formula & symmetry & system & functional & remark & result & expt. \\
\hline
tetragonal MgP₂ & I4₁22, No. 98 & - & LDA & - & volume 20.6 A^3/atom & - \\
trigonal ZrWS₂Te₂ & P3m1, No. 156 & - & HSE06 & - & computed bandgap 0.00 eV & - \\
zinc-blende GaN & F-43m & at 12 GPa & DSH & - & computed min. direct gap 3.840 eV & GaN (zincblende, F-43m) at ambient pressure: band gap = 3.3 eV (low temperature) \\
orthorhombic Sc₂HfSe₄ & Cmmm, No. 65 & - & HISS & - & computed bandgap 0.00 eV & - \\
CaGe4O9 & C2 & - & r2SCAN & doubtful & hole conductivity effective mass (directional harmonic mean) 4.696 m_0 & - \\
tetragonal MgCoGe & P4/nmm, No. 129 & (001)-plane biaxial strain: +1.5% & PBEsol & - & lowest Γ-point phonon frequency excluding acoustic modes (imaginary reported as negative) 140.2 cm-1 & - \\
LiZrPtIn & F-43m & +2% biaxial strain in the (001) plane & HSE06 & - & computed min. direct gap 1.958 eV & - \\
α-B & - & +2.25% [112̄0] uniaxial strain & MACE-MPA-0 (machine-learned potential) & - & volume 7.2 A^3/atom & unstrained B (R-3m): volume = 7.32 Å³/atom (diffraction) \\
monoclinic MnCuP₄ & P2/m, No. 10 & - & PBEsol+SOC & - & computed bandgap 0.00 eV & - \\
N2Se3O & Cc & - & rVV10 & - & bulk modulus K 17 GPa & - \\
tetragonal Sr₂RhAg & P4/mmm, No. 123 & - & r2SCAN & - & volume 26.2 A^3/atom & - \\
tetragonal Au₂AgIn & P4/mmm, No. 123 & - & PBEsol & without LO-TO splitting & highest phonon wavenumber at q = 0 (without LO–TO splitting) 148 cm-1 & - \\
4H-SiC & - & P = 5 GPa & LDA & - & computed bandgap 2.20 eV & SiC (4H, P63mc) at ambient pressure: band gap = 3.1 eV (298 K) \\
Nb4Rh4SbP3 & P-43m & - & optB88-vdW & - & volume 17.8 A^3/atom & - \\
NbSnS2Se2 & P-3m1 & - & vdW-DF3-opt1 & - & formation energy -0.68 eV atom⁻¹ & - \\
SrGeP2O8 & C2/m & - & PBEsol & without LO-TO splitting & highest phonon wavenumber at q = 0 (without LO–TO splitting) 1167 cm-1 & - \\